Calculated properties

Within B1WC, chalcopyrite copper indium disulfide is found to have a calculated band gap of 1.08 eV. When it is measured, the band gap is 1.53 eV (chalcopyrite, single crystal, 300 K, spectroscopic ellipsometry).